First-principles data

formula  symmetry  system  functional  remark  result  experimental value
Ti2CSb  R-3m  V_Ti (q = 0), 28-site supercell, all Δμ = 0 relative to the elemental phases  SevenNet-0 (machine-learned potential)  -  energy of formation 3.54 eV  -
CuRh6Mg5  Immm  (001) slab, 6.5 Å slab  WC  -  DOS within ~0.2 eV of E_F 1.339 states/eV per atom  -
Zn25Cd2  P1  middle pair  HSE06 hybrid DFT  doubtful: it includes the strain energy of another functional's geometry  E(pair) − E(isolated defects) 0.028 eV  -
cubic NbBaO3  -  Cd_Nb, 1/8 substitution  r2SCAN meta-GGA  -  DOS within ~0.4 eV of E_F 0.252 states/eV per atom  -
PuOI  P4/nmm  sheet, 1 layer  rev-vdW-DF2  doubtful  DOS within ~0.2 eV of E_F 2.054 states/eV per atom; spin polarization around the Fermi energy 100 %  -
Al6PtNi3Ru2  P4/mmm  -  r²SCAN-L  -  DOS within ~0.4 eV of E_F 0.386 states/eV per atom  -
Al3Ga2BAs6  Cm  V_B (q = 0), 72-site supercell, all Δμ = 0 relative to the elemental phases  DFT-LDA  doubtful: it includes the strain energy of another functional's geometry  energy of formation 1.09 eV  -
Hg2MgSSe2  Cmc21  -  r2SCAN meta-GGA  -  hole eff. mass (directional harmonic avg.) 0.266 m0  -
CaCo2P2  P3221  -  HSE06 hybrid DFT  -  calculated largest energy gap near the Fermi level 0.726 eV; calculated electronic gap between occupied and empty levels 0.726 eV  -
In2Ni4Ir2C  P4/mmm  In_Ir (q = 0), calculated in a cell of 36 atoms  HSE06 hybrid DFT  -  DOS within ~0.4 eV of E_F 0.282 states/eV per atom  -
BaYCo2O5  P4/mmm  -  r2SCAN meta-GGA  -  lattice constant a 3.889 Å; lattice constant c 7.347 Å  a = 3.891, c = 7.499 Å (diffraction)
AlGa4N4P  Imm2  Al_P (q = 0), 50-site supercell, all Δμ = 0 relative to the elemental phases  MS-PBEl  doubtful: it includes the strain energy of another functional's geometry  energy of formation 2.16 eV  -
ordered Mg0.5Hg0.25Zn0.25S  I-42m  (100) slab, 5.7 Å slab  HSE06 hybrid DFT  -  electron affinity χ 3.46 eV  -
Zn3Cd2Be2S7  Cm  V_Be (q = 0) (site 1 of 2), calculated in a cell of 42 atoms  DFT (PBEsol)  doubtful: the moment doesn't fit the electron count, so bands are partly filled on this k-mesh  net spin magnetic moment per cell 0.651 μ_B; largest atomic spin magnetic moment 0.102 μ_B  -
PtSrAs  -  slab cut parallel to the (11-20) plane, ≈11-Å-thick layer, indices in the ordered crystal's lattice basis  r2SCAN meta-GGA  -  DOS within ~0.2 eV of E_F 0.429 states/eV per atom  -
Cu5Ni3  Cmmm  -  HSE06 hybrid DFT  -  bulk modulus B_0 154 GPa  -